LaSbSiO6 [P-31c] was studied in r²SCAN, where its cell volume per atom equals 12.6 A^3/atom.
Within HSEsol, NaThAgAs2 [P-3m1] is found to have a cell volume per atom of 23.8 A^3/atom.
Ba3Ni2Ge2H3F [Imm2] was studied in r²SCAN, where its cell volume per atom equals 20.2 A^3/atom.
Within HSE, zircon-type ZrSiO4 is found to have a cell volume per atom of 10.9 A^3/atom. As measured, it has a volume of 10.86 Å³/atom (diffraction).
Within r²SCAN, MgRhIn4 [Pmma] is found to have a cell volume per atom of 22.1 A^3/atom.
Within r²SCAN, MgTi2Ta2N6 [C2] is found to have a cell volume per atom of 10.8 A^3/atom.
Within r2SCAN+rVV10, NaSc3S4 [Cmmm] is found to have a cell volume per atom of 18.2 A^3/atom.
Within HSE, Ti3Sn2O10 [Cmm2] is found to have a cell volume per atom of 11.0 A^3/atom.